Simulation summary

r2SCAN predicts that PbAl2S4 (Cccm) has an effective mass of electrons of 0.72 m0.
r2SCAN predicts that antimony(III) oxychloride (Pnma, no. 62) has a V/N of 25 Å³ per atom. In the lab, SbOCl (P21/c) shows a volume of 22.66 Å³/atom (diffraction).
HSE06 predicts that ordered Ta0.5Nb0.5OBr2 (P1, no. 1) has a computed minimum direct energy gap of 1.94 eV.
at 0 K, r²SCAN gives Ca3Ga2O8Ti (Pc, no. 7) a largest linear electro-optic coefficient at constant strain of 14.40 pm/V, a clamped Pockels figure of merit n³r maximised over direction of 120.2 pm/V and a largest clamped electro-optic figure of merit n³r/ε with ε along the field of 3.63 pm/V.
r2SCAN predicts that Mg3N2Zr (P-3m1, no. 164) has a density ρ of 3.50 g/cm^3, a ΔE vs. competing phases of 48 meV atom⁻¹, a cohesive energy Ec of 4.43 eV atom⁻¹ and a density of states at the Fermi level of 0.21 per eV per atom.
r²SCAN+rVV10 gives BeBr4Cs3I (I4/mcm, no. 140) a computed energy gap of 4.8 eV.
r2SCAN predicts that sodium technetate(VII) (Fd-3m, no. 227) has a heat of formation of -1.7 eV atom⁻¹.
PBEsol gives Li2MgZn (F-43m) an ωln of 15.2 meV, an intrinsic London penetration depth of 33 nm, a ξ0 (clean limit) of 2486 nm and a λ⟨ω²⟩ of 221 meV².
PBE gives PbBi2O5 (C2/c) a computed energy gap of 1.3 eV.
r2SCAN predicts that B4Co4Lu (P4_2/n, no. 86) (remark: the magnetic order is undecided) has a magnetic moment of 0.0 μ_B/atom.
r2SCAN predicts that thallium(I) tetrafluoroborate (I4_1/amd, no. 141) has a heat of formation of -2.8 eV atom⁻¹.
r2SCAN predicts that Be7N6Si (R-3m, no. 166) (spin polarization neglected) has a V/N of 7 Å³ per atom.
PBE predicts that AcO6Pb2Sr (Imm2, no. 44) has a computed energy gap of 0.0 eV.
isotropic Eliashberg theory in PBEsol predicts that LaRh3Be2 (P6/mmm) has an isotropic Eliashberg Tc of 0.1 K.
r²SCAN+rVV10 gives BaBi2Na4Te (P4/mmm, no. 123) a density ρ of 4.82 g/cm^3, a ΔE vs. competing phases of 42 meV atom⁻¹, a cohesive energy Ec of 2.63 eV atom⁻¹ and a density of states at the Fermi level of 0.07 per eV per atom.
r²SCAN, of the electrons alone gives cubic cesium tin(IV) bromide a linear birefringence of 0.000 and a refractive index (RI) of 1.838.
DD-RSH-CAM with spin-orbit coupling predicts that AgRbS (Cmcm, no. 63) has a computed energy gap of 3.9 eV.
the Bethe-Salpeter equation (on r²SCAN's bands) gives InNbO4 (P2/c) a Bethe-Salpeter binding energy Eb of the first singlet exciton of 0.745 eV, an energy of the first bright exciton relative to the lowest singlet exciton of 104 meV, a first bright exciton's total oscillator strength of 0.77 per nm³, an oscillator strength of the first bright exciton along its strongest polarization direction of 2.3 per nm³ and an energy of the lowest singlet exciton relative to the lowest triplet of 96.9 meV.
r²SCAN+rVV10 gives Li2P2Zr (P-3m1, no. 164) a density ρ of 3.28 g/cm^3, a ΔE vs. competing phases of -15 meV atom⁻¹ and a cohesive energy Ec of 4.35 eV atom⁻¹.
r2SCAN gives Tc6RuRh (Pmm2) a magnetic moment of 0.0 μ_B/atom.
r²SCAN, averaged at 300 K gives 2H-molybdenum(IV) telluride an average effective mass of holes of 1.29 m0.
r²SCAN+rVV10 predicts that CaLa3 (Pm-3m, no. 221) has a magnetic moment of 0.0 μ_B/atom.
r2SCAN gives AlPd2Y (P6_3/mmc, no. 194) a ħω_p (r²SCAN) of 5.17 eV, a line resistivity at 8 nm linewidth and 300 K (square cross-section, r2SCAN) of 24.8 μΩ cm, a Ziman resistivity ρe-ph at T = 77 K (r²SCAN) of 2.75 μΩ cm, a phonon-limited TCR at room temperature of 0.36 % per K, a r2SCAN Drude scattering time τ at room temperature of 11.1 fs and a resistivity anisotropy ρ_max/ρ_min (r2SCAN) of 1.68.
r²SCAN, of the electrons alone, at long wavelengths predicts that O4SbSc (Cmmm, no. 65) has a refractive index (RI) of 2.035 and a linear birefringence of 0.185.
r²SCAN+rVV10 predicts that GaNdSb2 (C222_1, no. 20) (remark: 4f moments left out) has a magnetic moment of 0.0 μ_B/atom.
DD-r²SCANH with spin-orbit coupling gives NaSbBr2F2 (P-1) a computed energy gap of 5.3 eV.
phonons alone in PBEsol, at 300 K gives CrB-type strontium monosilicide (Cmcm, no. 63) an electron mean free path λ (300 K) of 9.3 nm.
PBEsol predicts that NaBaSb6 (Fm-3m) has a density ρ of 6.66 g/cm^3 and a density of states at the Fermi level of 0.60 per eV per atom.
r²SCAN+rVV10 gives CsIO2F2 (Pca21) a computed minimum direct energy gap of 4.11 eV. When it is measured, the band gap is 4.5 eV (powder).
r2SCAN gives DyPaN2 (R-3m) (remark: 4f moments left out) a magnetic moment of 0.0 μ_B/atom.
HSE06 predicts that KNO (C2/c, no. 15) has a computed minimum direct energy gap of 5.07 eV.
r²SCAN+rVV10 predicts that AsRhS (Pca2_1, no. 29) has a magnetic moment of 0.0 μ_B/atom.